GGA-PBEsol gives tetragonal AsBaCdF (space group P4/nmm, No. 129) (+2% uniaxial strain parallel to [001]) an atomic volume of 23 Å³/atom.
GGA-PBEsol gives rhombohedral Al₃GaMgO₈Zn (space group R3m, No. 160) (-1.6% biaxial strain parallel to (0001)) an atomic volume of 10 Å³/atom.
PET-OMAD-S (machine-learned potential) gives tetragonal AlLa₂O₆Sc (space group P4/mmm, No. 123) (P = 6 GPa) an atomic volume of 12 Å³/atom.
DFT-LDA gives tetragonal PbS₅Sn₄ (space group I4/mmm, No. 139) an atomic volume of 24 Å³/atom.
rVV10 gives GeGa2Te4 (space group R3m) an atomic volume of 29 Å³/atom.
EAM (force field) gives tetragonal AlNi₆Pd (space group P4/mmm, No. 123) an atomic volume of 12 Å³/atom.
GGA-PBEsol gives NiFe (space group P4/mmm) an atomic volume of 11 Å³/atom.
GGA-PBEsol predicts that tetragonal C₂CdInLa₆ (space group P4/mmm, No. 123) has an atomic volume of 28 Å³/atom.
rigid-ion Morse (force field) predicts that orthorhombic O₄TiZr (space group Cmmm, No. 65) (+1.5% uniaxial strain parallel to [001]) has an atomic volume of 12 Å³/atom.
PET-OMAD-S (machine-learned potential) gives rhombohedral HgPbS₂ (space group R3̄m, No. 166) (P = 6 GPa) an atomic volume of 21 Å³/atom.
PBE+U predicts that BaB2VO6 (space group R-3) has an atomic volume of 12 Å³/atom.
r2SCAN meta-GGA predicts that Ba3ZrNb2O9 (space group P4/mmm) has an atomic volume of 14 Å³/atom.
MACE-MPA-0 (machine-learned potential) predicts that trigonal Cd₂Hg₂S₃Se (space group P3m1, No. 156) has an atomic volume of 28 Å³/atom.
SevenNet-l3i5 (machine-learned potential) predicts that L12 AgAu₃ (space group Pm3̄m, No. 221) (+1.5% biaxial strain parallel to (001)) has an atomic volume of 18 Å³/atom.
GGA-PBEsol gives Ni2Ge (space group P63/mmc) (at 10 GPa) an atomic volume of 11 Å³/atom.
GGA-PBE predicts that orthorhombic CaO₄S (space group Pmn2₁, No. 31) has an atomic volume of 14 Å³/atom. Experiment gives CaO4S (Cmcm) a volume of 12.73 Å³/atom (diffraction).